PET-OMat-S (machine-learned potential) run on Ru2Ni3 (space group #71) finished: volume per atom = 12.0 Å³/atom
r2SCAN+D3(BJ) run on ordered Cu2Hf0.5Zr0.5Se3 (space group #6), under uniaxial strain of -1.6% in the [010] direction finished: longest Se–neighbour distance in the first coordination sphere = 2.772 Å, mean transverse strain ε_trans = 0.429 %
vdW-DF-cx run on CoNiAl (space group #156) finished: density of electronic states g(E) within roughly 0.2 eV on either side of the Fermi level = 1.009 states/eV per atom, spin polarization near the Fermi level = -50.16 %, maximum local spin moment = 1.640 μ_B
MS0 run on Nb2Pb (space group #139) finished: volume per atom = 19.6 Å³/atom
r2SCAN run on Au3InBi (space group P3m1), +1% biaxial strain in the (0001) plane finished: perpendicular strain ε_⊥ along the (0001) normal = -1.168 %
LAK run on Co7Sn (space group Fm-3m), +2.4% uniaxial strain along [110], other dimensions held finished: computed band gap E_g = 0.00 eV
rev-vdW-DF2 run on TiNbAl6 (space group #67) finished: computed band gap E_g = 0.00 eV
r2SCAN0 run on 2H-SnS2, applied [1-100]–[11-20] shear of +2.4% finished: computed minimum direct band gap = 3.735 eV; vs experimental value: unstrained SnS2 (CdI2 type (C6), P-3m1): smallest direct gap = 2.88 eV (direct transition, optical absorption)
r2SCAN+D3(BJ) run on C14H12O8S4 (space group P-1), at 3 GPa finished: a-axis lattice constant = 6.683 Å, unit-cell parameter b = 6.858 Å, cell length c = 8.272 Å, ρ = 2.040 g/cm3, mean distance to the closest neighbouring atom = 1.248 Å, shortest bond length from S to its first coordination sphere = 1.732 Å; vs experimental value: C14H12O8S4 (P-1): a = 6.867, b = 7.878, c = 8.434 Å (single crystal, 100 K, single-crystal X-ray diffraction, on the paper's own axes)
r2SCAN+rVV10 run on TiRuAl (space group #38), under uniaxial strain of +1.5% in the [001] direction finished: density of electronic states g(E) within roughly 0.4 eV on either side of the Fermi level = 0.930 states/eV per atom
LAK run on Fe4Pt5Ni (space group P4/mmm), at 1.5 GPa finished: magnetic moment per atom = 1.58 μ_B/atom
HSE06 run on AgTmS2 (space group #166), at the lattice parameters of KTmS2 (remark: doubtful: the cells may be in different spin or electronic states, so their differences needn't come from the stated change) finished: computed band gap E_g = 0.00 eV
HSE06 run on SrMnAlIn2 (space group #123) (remark: not the ground state; doubtful: it includes the strain energy of another functional's geometry) finished: E_form = 0.25 eV/atom
PBEsol run on ordered Mg0.5Zn0.5S0.25Se0.75 (space group #113) finished: computed minimum direct band gap = 1.924 eV
HSE06 run on NbMoCr3C2 (space group #8) finished: volume per atom = 10.5 Å³/atom
HSE06 run on TaAl2 (space group #181) finished: computed band gap E_g = 0.00 eV
r2SCAN run on Sc4Te3Se (space group Cmmm), Imma order with 42% unlike pairs finished: E_form = -1.41 eV/atom
HSE06+D3 run on ZrS2I2 (space group #2) finished: longest Zr–neighbour distance in the first coordination sphere = 3.363 Å
r2SCAN run on Ca3SnF2 (space group #63) finished: volume per atom = 23.0 Å³/atom
PBEsol run on BaCdO2 (space group P4/mmm) finished: density of electronic states g(E) within roughly 0.2 eV on either side of the Fermi level = 0.197 states/eV per atom, average electron speed at the Fermi level = 2.818 10⁵ m/s, Hill shear modulus = 39.68 GPa, Young's modulus E in the Hill approximation = 104.2 GPa, elastic stiffness constant C11 = 140.2 GPa, elastic stiffness constant C12 = 76.36 GPa
r2SCAN+rVV10 run on Pb2Sb2S3Po2 (space group #164) finished: volume per atom = 28.9 Å³/atom
HSE06 run on Rb2CaMn2Te4 (space group C2/m) finished: magnetic moment per atom = 0.00 μ_B/atom
GAM run on ordered Hf0.5Zr0.5Fe2 (space group #216), +2% strain along [001], no Poisson relaxation finished: computed band gap E_g = 0.00 eV
rVV10 run on C36H32O4 (space group P-1), at 1 GPa finished: volume per atom = 8.6 Å³/atom; vs experimental value: C36H32O4 (P-1) at ambient pressure: volume = 9.75 Å³/atom (293 K, diffraction)
rVV10 run on WSn2S4Se2 (space group #12) finished: E_form = -0.39 eV/atom
LDA run on FePt5 (space group #65) (remark: doubtful: it includes the strain energy of another functional's geometry) finished: E_form = -0.11 eV/atom
HSE06 run on Co2Ni2Cu3 (space group #44) (remark: doubtful: it includes the strain energy of another functional's geometry) finished: E_form = 0.02 eV/atom
PBEsol run on TiTe3Se (space group #40) finished: volume per atom = 26.1 Å³/atom
optPBE-vdW run on Y2RuZnC (space group #123) finished: density of electronic states g(E) within roughly 0.2 eV on either side of the Fermi level = 0.330 states/eV per atom
r2SCAN run on Pd3Cd (space group Pm-3m) finished: bulk elastic modulus = 154 GPa
vdW-DF3-opt1 run on Y4CdAuZn2 (space group #25) finished: density of electronic states g(E) within roughly 0.2 eV on either side of the Fermi level = 0.925 states/eV per atom
LDA run on TiRuRhAl (space group #216), biaxial ε_∥ = +1.2%, (110) plane finished: density of electronic states g(E) within roughly 0.2 eV on either side of the Fermi level = 0.072 states/eV per atom, strain energy E_s = 5.181 meV/atom, average of the two in-plane principal stresses (tension taken as positive) = 5.071 GPa